DFT results

According to DFT-PBE, Zr4CN3 in Pm-3m has an electronic density of states near the Fermi level (within about 0.4 eV) of 0.285 states/eV per atom. According to vdW-DF, the (112̄0) surface plane of HINi in P6₃/mmc (t_film = 8.8 Å) has a surface energy of 0.3 J/m2. At the DFT-PBE level, an ultrathin sheet of Nb₂NiS₅ in Cmcm (2-layer) shows a calculated Eg of 0.0 eV. At the hybrid DFT (HSE06) level, a sheet of InGaSeTe in R3m (2 layers) shows a calculated Eg of 0.9 eV. At the DFT-PBEsol level, the (110) surface plane of CoSi₂ in P4/mmm (t_film = 9.5 Å) shows a calculated Eg of 0.0 eV. According to HSEsol, the (110) surface of AlN in Fm-3m (8.6 Å film) has a calculated Eg^dir of 2.192 eV. In experiments on AlN (F-43m), the smallest direct gap is 5.93 eV (film, spectroscopic ellipsometry). At the DFT (r2SCAN) level, a neutral missing sulfur atom (site 5 of 8) in a sheet of BiIr₂NbS₈ (36-atom host supercell, chemical potentials taken from the elemental phases) shows a formation enthalpy of 0.9 eV. At the DFT (r2SCAN) level, β-Sn-type InSb shows a calculated Eg of 0.0 eV. Experimentally, InSb (zincblende, F-43m) has a band gap of 0.18 eV (298 K). At the DFT (LDA) level, an ultrathin sheet of Mo₂ReS₅Se in Cm (2-layer) shows a cleavage energy Ecl of 0.4 J/m2. At the PET-OMat-S (machine-learned potential) level, AuCo₂NiSn₄ in P2/m shows a ΔHf of -0.1 eV atom⁻¹. At the revPBE level, NiAl3 in P-6m2 shows an electronic density of states near the Fermi level (within about 0.4 eV) of 0.434 states/eV per atom. According to DFT-PBEsol, Mn substituting for Fe in L12 Fe3Pt in Pm-3m (16.7% Mn) has an electronic density of states near the Fermi level (within about 0.4 eV) of 1.213 states/eV per atom, a spin polarization near the Fermi level of -25.60 %, a M_tot per cell of 16.83 μ_B and a largest local spin magnetic moment μ_spin of 2.955 μ_B. According to DFT-PBEsol, the (101̄0) surface plane of hexagonal close-packed Pd (t_film = 7.1 Å) has a vacuum work function of 5.4 eV. When Pd (Fm-3m) is measured, the work function is 5.1 eV. At the HSE06@PBE level, the (001) surface plane of galena (PbS) (t_film = 11.8 Å) shows a calculated Eg^dir of 1.641 eV. In the lab, bulk PbS (rocksalt, Fm-3m) shows a smallest direct gap of 0.41 eV (300 K). At the DFT (r2SCAN) level, Pb3SSe2 in I4/mmm shows a lattice constant a of 4.324 Å and a c-axis lattice parameter of 18.34 Å. At the DFT-PBE level, the (001) surface plane of cubic NZr (t_film = 6.9 Å) shows a mean nearest-neighbour distance of 2.229 Å, a vertical distance between the film's topmost and bottommost nuclei of 4.742 Å and a minimum interatomic distance of 2.159 Å. According to DFT-PBEsol, YScIn2N4 in R-3m has an orientationally averaged effective hole mass (harmonic average) of 0.603 m_e, a Hill shear modulus of 96.67 GPa, an aggregate Young's modulus Y (VRH) of 246.7 GPa, an elastic constant C11 of 352.1 GPa and an elastic constant C12 of 113.9 GPa. At the DFT-PBE level, a sheet of GeTeSe shows a lattice constant a of 3.716 Å, a unit-cell edge length b of 6.537 Å, a mean nearest-neighbour distance of 2.674 Å, a height difference Δz between the highest and lowest atoms of 3.534 Å and an average distance d_avg from Te to the 3 nearest atoms of 2.793 Å. At the PBE+D3(BJ) level, a germanium-on-antimony substitution in zinc-blende GaSb (on 1 of 16 sublattice sites) shows a calculated width of the largest electronic gap close to EF of 0.229 eV and a calculated gap between the highest occupied and lowest unoccupied levels of 0.000 eV. In the lab, undoped GaSb (sphalerite, F-43m) shows a band gap of 0.72 eV (at Γ). According to PBE+D3(BJ), a manganese-on-bismuth substitution (site 3 of 3) in Bi₃SbSe₂Te₄ in Cm (on 1 of 9 sublattice sites) has a largest local spin magnetic moment μ_spin of 3.797 μ_B. According to DFT-PBEsol, a neutral missing magnesium atom in MgNa₂Sn in P6₃/mmc ((0001)-oriented, in-plane biaxial strain of +1.5%, supercell size 32 atoms) (remark: doubtful) has a M_tot per cell of 0.090 μ_B. According to DFT (LDA), the (100) surface plane of Cd₂SnTe₃ in I4/mmm (t_film = 8.8 Å) has an E_vac − E_CBM of 5.0 eV. At the RPBE level, C₂Cu₂MgZr in P4/mmm shows an electronic density of states near the Fermi level (within about 0.4 eV) of 0.484 states/eV per atom. According to PBE+D3(BJ), SnPtS4 in P2/m has an average volume per atom of 20 Å^3/atom. According to DFT-PBEsol, Al₆As₃P₂Sb in Cm has a ΔHf of -0.4 eV atom⁻¹. According to PBE+D3(BJ), an arsenic-on-selenium substitution (site 2 of 3) in Pt₂Se₆Sn in P3̄m1 (on 1 of 24 sublattice sites) has a lattice constant a of 3.803 Å, a c-axis lattice parameter of 15.33 Å, an average of the 3 shortest interatomic distances from the doping site of 2.684 Å and a lattice volume change on a per-atom basis of -1.405 %. At the DFT-PBEsol level, a neutral missing magnesium atom in F₄MgZn in Cmmm (24-atom supercell at -2% (001) epitaxial strain, {001} in tetragonal indexing) shows a largest local spin magnetic moment μ_spin of 0.240 μ_B. At the DFT-PBE level, a sheet of Na2ReI4Br2 shows a magnetic moment per atom of 0.3 μ_B/atom. According to DFT-PBE, the (112̄0) surface plane of AsGaInN in P3m1 (t_film = 3.7 Å) has a mean nearest-neighbour distance of 2.095 Å, a vertical distance between the film's topmost and bottommost nuclei of 3.052 Å and a minimum interatomic distance of 1.879 Å. At the PET-OMat-S (machine-learned potential) level, InN₃ScY in Imm2 shows an incompressibility of 161 GPa. At the PET-OMat-S (machine-learned potential) level, S₂Se₂Te₂Zr₃ in C2 (remark: doubtful: it includes the strain energy of another functional's geometry) shows a ΔHf of -1.3 eV atom⁻¹. At the hybrid DFT (HSE06) level, a neutral germanium-on-zirconium antisite in GeTe₄Zr in Cmc2₁ (36-atom supercell) (remark: doubtful) shows a calculated width of the largest electronic gap close to EF of 0.381 eV. In the lab, GeTe4Zr (Cmc21) shows an optical gap of 0.5 eV (roughly, an indirect gap, at room temperature, from a Tauc plot, on bulk flakes).